{"compound": "zinc-blende HgSe", "space_group": "F-43m", "system": "+4.5% biaxial strain in the (001) plane, other dimensions held", "expt.": "unstrained HgSe (F-43m): highest zone-centre phonon = 133 cm⁻¹ (90 K, Raman scattering)", "method": "Stillinger-Weber (force field)", "remark": "without LO-TO splitting", "ω_max(Γ) [cm^-1]": 199}